* B2 AuSc: BLYP lattice constant a 3.455 Å [lab value: a = 3.369 Å (experimental lattice constant quoted from earlier work)]
* L12 Au<sub>3</sub>Pd: r2SCAN0 lattice constant a 4.060 Å
* Ge<sub>2</sub>Hf<sub>3</sub> in No. 127: r2SCAN-L lattice constant a 7.129 Å, lattice constant c 3.703 Å [lab value: a = 7.06, c = 3.72 Å (U3Si2 type)]
* alpha-B<sub>4</sub>Na<sub>2</sub>O<sub>7</sub>: AM05 lattice constant a 6.601 Å, lattice constant b 8.756 Å, lattice constant c 10.633 Å, cell angle α 93.36 degrees, cell angle β 94.21 degrees, cell angle γ 90.92 degrees
* P<sub>2</sub>Pd<sub>3</sub>S<sub>8</sub> in No. 164: RPBE (remark: it relaxed far from the starting structure) lattice constant a 7.408 Å, lattice constant c 10.887 Å [lab value: a = 6.836, c = 7.239 Å (trigonal, single crystal)]
* antiferroelectric orthorhombic NaNbO<sub>3</sub> in No. 57: r2SCANh lattice constant a 5.488 Å, lattice constant b 5.565 Å, lattice constant c 15.409 Å [lab value: a = 3.915 Å (perovskite, on the paper's own axes)]
* orthorhombic perovskite F<sub>3</sub>MnNa: r²SCAN lattice constant a 5.746 Å, lattice constant b 7.952 Å, lattice constant c 5.495 Å [lab value: a = 5.747, b = 8.004, c = 5.548 Å (diffraction, on the paper's own axes)]
* orthorhombic InLaO<sub>3</sub> in No. 62: LDA lattice constant a 5.895 Å, lattice constant b 8.124 Å, lattice constant c 5.651 Å [lab value: a = 5.722 Å (orthorhombic perovskite, a, setting, on the paper's own axes)]
* α-GeS: HSE06 lattice constant a 10.826 Å, lattice constant b 3.597 Å, lattice constant c 4.497 Å [lab value: a = 10.44, b = 3.65, c = 4.3 Å (diffraction, on the paper's own axes)]
* AlGeNd in No. 109: AM05 lattice constant a 4.206 Å, lattice constant c 14.662 Å [lab value: a = 4.231, c = 14.636 Å (tetragonal LaPtSi type, 173 K, single crystal x-ray diffraction)]
* rock-salt HfN in Fm-3m: OFR2 lattice constant a 4.514 Å [lab value: a = 4.518 Å (fcc)]
* FeGa<sub>3</sub> in No. 136: PBE+D3 lattice constant a 6.208 Å, lattice constant c 6.478 Å [lab value: a = 6.265, c = 6.559 Å (295 K, X-ray powder diffraction)]
* bcc Li: r2SCAN+D3 lattice constant a 3.423 Å [lab value: a = 3.51 Å]
* 1T-Se<sub>2</sub>Ti: LAK lattice constant a 3.618 Å, lattice constant c 6.377 Å [lab value: a = 3.53 Å (hexagonal)]
* Ba3Dy2P4S16 in Pbcn: PBE lattice constant a 19.407 Å, lattice constant b 10.427 Å, lattice constant c 12.778 Å [lab value: a = 19.112, b = 10.265, c = 12.602 Å (293 K, diffraction, on the paper's own axes)]
* higher manganese silicide Mn<sub>15</sub>Si<sub>26</sub>: r2SCAN+D4 lattice constant a 5.432 Å, lattice constant c 64.092 Å [lab value: a = 5.525 Å (298 K)]
* δ-Y2S3 in P21/m: LAK lattice constant a 10.267 Å, lattice constant b 4.072 Å, lattice constant c 17.856 Å, cell angle β 98.63 degrees
* tetragonal Na<sub>3</sub>PS<sub>4</sub>: MS2 lattice constant a 6.918 Å, lattice constant c 7.063 Å [lab value: a = 6.952, c = 7.076 Å (tetragonal, diffraction)]
* Ni<sub>2</sub>P in No. 189: BEEF-vdW lattice constant a 5.899 Å, lattice constant c 3.379 Å [lab value: a = 5.853 Å (Fe2P type, XRD)]
* A15 IrV<sub>3</sub> in No. 223: revPBE lattice constant a 4.803 Å [lab value: a = 4.788 Å (experimental value quoted from ICSD 104591)]
* AlO<sub>3</sub>Y in No. 62: HSE06+D3 lattice constant a 5.275 Å, lattice constant b 7.303 Å, lattice constant c 5.129 Å [lab value: a = 5.33, b = 7.37, c = 5.18 Å (on the paper's own axes)]
* CdCr<sub>2</sub>Se<sub>4</sub> spinel: BEEF-vdW lattice constant a 10.959 Å [lab value: a = 10.721 Å (spinel)]
* delafossite CuLaO<sub>2</sub> in No. 166: BLYP lattice constant a 3.911 Å, lattice constant c 17.251 Å [lab value: a = 3.833, c = 17.092 Å (delafossite)]
* Cl<sub>4</sub>Ta in No. 12: r2SCAN+D4 lattice constant a 11.956 Å, lattice constant b 6.769 Å, lattice constant c 8.256 Å, cell angle β 131.55 degrees [lab value: a = 11.898, b = 6.775, c = 8.145 Å (diffraction cell quoted from ICSD 402406, on the paper's own axes)]
* NaCl-type SY: PBEsol lattice constant a 5.459 Å [lab value: a = 5.496 Å (cubic)]
* Ag<sub>2</sub>GeIn<sub>2</sub>Se<sub>6</sub> in No. 9: B3LYP lattice constant a 13.222 Å, lattice constant b 7.827 Å, lattice constant c 13.194 Å, cell angle β 108.86 degrees [lab value: a = 12.692, b = 7.492, c = 12.644 Å (on the paper's own axes)]
* L21 AlHfPd<sub>2</sub>: HSE06 lattice constant a 6.386 Å [lab value: a = 6.367 Å (295 K, powder X-ray diffraction)]
* rock-salt ClRb: optB86b-vdW lattice constant a 6.557 Å [lab value: a = 6.58 Å (rock-salt, 298 K)]
* post-perovskite CaO<sub>3</sub>Pt: vdW-DF-cx lattice constant a 3.148 Å, lattice constant b 9.819 Å, lattice constant c 7.349 Å [lab value: a = 3.126, b = 9.92, c = 7.351 Å (diffraction, on the paper's own axes)]
* O<sub>3</sub>SrZr in No. 62: HSE06+D3 lattice constant a 5.777 Å, lattice constant b 8.124 Å, lattice constant c 5.730 Å [lab value: a = 4.1 Å (perovskite, on the paper's own axes)]
* BaN<sub>6</sub> in No. 11: HSEsol lattice constant a 5.410 Å, lattice constant b 4.334 Å, lattice constant c 9.523 Å, cell angle β 99.27 degrees [lab value: a = 5.448, b = 4.399, c = 9.613 Å (single crystal, single-crystal X-ray diffraction, on the paper's own axes)]
* As<sub>2</sub>Fe<sub>2</sub>Sr in No. 139: HSE06+D3 lattice constant a 3.925 Å, lattice constant c 12.670 Å [lab value: a = 3.929, c = 12.317 Å]